First-principles data

- Hg₄MgSeTe₄ [Imm2]: HSE06 calculated minimum direct energy gap 0.391 eV, hole conductivity effective mass (directional harmonic mean) 0.331 m_0
- C₉H₅N [P1̄], under 1.5 GPa pressure: DSH (remark: doubtful: the k-mesh, or the interpolation on it, may be too coarse) calculated minimum direct energy gap 4.708 eV
- Zn₃Cd₂S₃Te₂ [R3m], lattice fixed to that of Mg₂Zn₃S₃Te₂: B3LYP calculated minimum direct energy gap 1.651 eV
- Zn₃Hg₂MgTe₆ [Pmm2], under 2 GPa pressure: optB88-vdW calculated minimum direct energy gap 0.521 eV
- Ta₂O₅ [C2/m], uniaxial strain ε = +1.2% along [100]: HSE06 calculated minimum direct energy gap 4.773 eV; vs lab value: unstrained Ta2O5 (Amm2): band gap = 4.0 eV (powder, diffuse reflectance)
- PbCaSr [Pnma], [010], [001] shear strain component = +3.6%: HSE06 calculated minimum direct energy gap 0.669 eV
- Cd₄STe₃ [R3m], lattice fixed to that of Hg₄STe₃: LMBJ calculated minimum direct energy gap 1.429 eV
- SbAs₃Se₆ [P2₁/m]: MN15 calculated minimum direct energy gap 2.487 eV
- C₇H₃F₂As [P2₁/m], under 4 GPa pressure: HSE12s calculated minimum direct energy gap 2.877 eV
- KZnInCl6 [P312]: evGW0@r²SCAN calculated minimum direct energy gap 6.904 eV
- AgCs₂SbF₆ [Fm3̄m]: PBE0 calculated minimum direct energy gap 5.183 eV, median photon energy of the optical transitions 12.21 eV
- PtSn₂Zr₂Se₁₀ [P3m1]: vdW-DF-C09 (remark: doubtful: the gap is so narrow that the bands may be crossed or inverted) calculated minimum direct energy gap 0.882 eV
- Pt₂TiSe₃Te₃ [P31m]: r²SCAN+D3(BJ) calculated minimum direct energy gap 0.208 eV
- K₄CuAgSbBi [Cm], uniaxial strain ε = +1% along [001]: GGA-PBEsol calculated minimum direct energy gap 1.188 eV
- YTaN2O [Fmmm]: DD-r²SCANH calculated minimum direct energy gap 1.776 eV; vs lab value: YTaN2O (alloy, Pnma): band gap = 2.1 eV (diffuse reflectance)
- SbOBr [P4/nmm]: rev-vdW-DF2 calculated minimum direct energy gap 1.914 eV
- InCdLiSe₃ [Cm]: optB88-vdW calculated minimum direct energy gap 1.010 eV
- TaKO₃ [Cmmm]: N12-SX calculated minimum direct energy gap 4.531 eV, hole conductivity effective mass (directional harmonic mean) 2.110 m_0; vs lab value: TaKO3 (Pm-3m): smallest direct gap = 4.35 eV (single crystal, spectroscopic ellipsometry)
- CsGaCdCl6 [P312]: evGW0@r²SCAN calculated minimum direct energy gap 6.872 eV
- Pb2SnS2Te [P3m1]: HSE06 calculated minimum direct energy gap 0.648 eV
- Ba3Mg2Cu2As4 [P-3m1], +2% uniaxial strain along [11-20], other dimensions held: HSE06 calculated minimum direct energy gap 1.214 eV, energy relative to the unstrained structure 2.954 meV/atom, uniaxial stress (tension positive) 1.889 GPa
- MgPb₄S₂Se₃ [R3̄m]: HSE06 calculated minimum direct energy gap 0.920 eV
- AlSbSe [P2₁/m], lattice fixed to that of AlAsSe: rev-vdW-DF2 calculated minimum direct energy gap 1.237 eV
- HfGeO₄ [P4̄m2]: PBE0 calculated minimum direct energy gap 3.316 eV